Q: What does LDA give for 3C-SiC (space group F-43m)?
A: The volume is 10.1 Å³ per atom.
Experiment gives it a volume of 10.35 Å³/atom (diffraction).

Task: estimate the PBEsol result for Hf3CN2 (space group P2/m) (under biaxial strain of +3% in the (100) plane).
Answer: volume 12.1 Å³ per atom